Q: What does MACE-MPA-0+D3(BJ) (machine-learned potential) give for Ga2AlInS6 (Cm)?
A: The V/N is 20 Å³ per atom.

Task: estimate the vdW-DF-C09 result for Zn4MgS3Te2 (Imm2).
Answer: V/N 24 Å³ per atom

Measurements on Bi2Se3 (R-3m) find a volume of 28.38 Å³/atom (diffraction).
Task: estimate the r2SCAN result for Bi2Se3 (R-3c).
Answer: V/N 31 Å³ per atom

Task: estimate the LDA result for AlB3Sb4 (R3m).
Answer: V/N 20 Å³ per atom

Task: estimate the r2SCAN result for PbSn2ZnSe2S2 (Cm).
Answer: V/N 27 Å³ per atom

Q: What does r²SCANh give for LaYO2 (R-3m) (at 4.5 GPa)?
A: The V/N is 20 Å³ per atom.

Task: estimate the HSE06 result for Nb3TaB4 (Cm).
Answer: V/N 11 Å³ per atom

Q: What does SCAN give for Ca2PtAu (P4/mmm)?
A: The V/N is 22 Å³ per atom.

Task: estimate the r2SCAN result for Mo3W4Nb2 (P-3m1).
Answer: V/N 16 Å³ per atom

Q: What does HSE06 give for MgSbAs (I2_12_12_1)?
A: The V/N is 27 Å³ per atom.

Experiment gives InPt3 (Pm-3m) a volume of 15.86 Å³/atom (diffraction).
Q: What does SG4 give for L12 InPt3?
A: The V/N is 16 Å³ per atom.

In the lab, GeBi2Te4 (R-3m) at ambient pressure shows a volume of 29.61 Å³/atom (diffraction).
Task: estimate the GFN1-xTB (tight binding) result for GeBi2Te4 (R-3m) (at 1.5 GPa).
Answer: V/N 28 Å³ per atom

Task: estimate the AM05 result for MgSiF6 (R-3).
Answer: V/N 12 Å³ per atom

Task: estimate the rMS-RPBEl result for Ti3TaSi4 (Pm).
Answer: V/N 15 Å³ per atom

Q: What does HSE06 give for SbRh3 (Pm-3m) (+1.2% biaxial strain in the (001) plane)?
A: The V/N is 15 Å³ per atom.

As measured, unstrained AuCaSb (P63/mmc) has a volume of 23.85 Å³/atom (diffraction).
Q: What does PET-OMat-S (machine-learned potential) give for AuCaSb (P6_3mc) (+2.4% uniaxial strain along [1-100])?
A: The V/N is 25 Å³ per atom.